LiTePSe [R3m] by SCAN+rVV10 -> formation enthalpy -0.25 eV per atom
Sr$_2$MgPd$_4$Sb$_3$ [P$\bar{4}$m2] by LDA -> D(E) averaged from about 0.2 eV below to about 0.2 eV above E$_F$ 0.415 states/eV per atom
NaAuTeSe2 [C2/c] by GGA-PBEsol (remark: without LO-TO splitting) -> highest Γ-point phonon frequency 233 cm⁻¹
SrS$_3$ [Aea2], +2.4% (001) biaxial strain, out-of-plane dimension fixed by HSE06 -> computed energy gap 2.23 eV
Li2MgCoN2 [R3m] by GGA-PBEsol (remark: not the ground state; doubtful) -> DOS spin polarization near E$_F$ -22.48 %
TaMoRh$_2$ [P4/mmm], at 7.5 gigapascals by r²SCAN -> unit-cell parameter a 2.765 Å, unit cell dimension c 23.08 Å, ρ$_{calc}$ 13.63 g/cm³, average distance from each atom to its closest neighbor 2.730 Å, distance from tantalum to the closest atom in its first coordination shell 2.757 Å, longest center-to-vertex distance in the Ta coordination polyhedron 2.782 Å
NbW$_3$Se$_7$Te [P3m1] by GFN1-xTB (tight binding) -> elastic stiffness constant C$_{33}$ 100.1 GPa, elastic stiffness constant C$_{44}$ 18.77 GPa, polycrystalline Poisson's ratio ν (Hill average) 0.269
ZrNi$_2$Si$_2$ [I4/mmm], under +6.75% shear between [100] and [001] by PBEsol+DMFT -> maximum long-time d-shell magnetic moment in the paramagnetic phase 0.055 Bohr magnetons, maximum instantaneous local moment of a d shell 0.966 Bohr magnetons, quasiparticle mass enhancement 1/Z 1.141
rock-salt InTe, uniaxial strain ε = -2.4% along [111] by PET-OMAD-S (machine-learned potential) -> V/N 28.9 Å3/atom [experiment: unstrained InTe (Fm-3m): volume = 29.22 Å³/atom (diffraction)]
Rh$_5$Co [P4/mmm], uniaxial strain ε = -1% along [001] by MACE-MPA-0 (machine-learned potential) -> V/N 13.7 Å3/atom
A15 V3Pt [Pm-3n], -3% uniaxial strain along [111] by r²SCAN -> D(E) averaged from about 0.2 eV below to about 0.2 eV above E$_F$ 1.332 states/eV per atom, elastic strain energy 9.319 meV atom⁻¹, σ$_{uniaxial}$ (tensile > 0) -7.472 GPa
CdHg2Zn2S5 [R3m] by r²SCAN -> formation enthalpy -0.59 eV per atom